PbF2 (space group Fm-3m)
functional: PET-OMAD-S (machine-learned potential)
remark: without LO-TO splitting
highest optical phonon frequency at Γ: 239 cm-1
observed: highest zone-centre phonon 257 cm⁻¹ (300 K, Raman scattering)

Ag1 Sb1 Sn1 (space group #216)
functional: PET-OMat-S (machine-learned potential)
remark: without LO-TO splitting
highest optical phonon frequency at Γ: 100 cm-1

Br1 Cl5 Lu1 Na3 (space group #1)
functional: HSE
remark: without LO-TO splitting
highest optical phonon frequency at Γ: 263 cm-1

hexagonal WSi2 (space group P6422)
functional: r²SCAN
remark: without LO-TO splitting
highest optical phonon frequency at Γ: 422 cm-1
observed: WSi2 (I4/mmm): highest zone-centre phonon 450 cm⁻¹ (film, Raman scattering)

Ge6 Hf1 Ta1 Ti1 (space group #3), P = 1.5 GPa
functional: GGA-PBEsol
remark: without LO-TO splitting
highest optical phonon frequency at Γ: 283 cm-1

C3 Pb1 Si3 Sn1 (space group #6), +2% (001) biaxial strain
functional: GGA-PBEsol
remark: without LO-TO splitting
highest optical phonon frequency at Γ: 817 cm-1

BaOs2O6 (space group P-31m)
functional: BEEF-vdW
remark: without LO-TO splitting
highest optical phonon frequency at Γ: 639 cm-1

Au1 Cu1 Zr4 (space group #65)
functional: GGA-PBEsol
remark: without LO-TO splitting
highest optical phonon frequency at Γ: 212 cm-1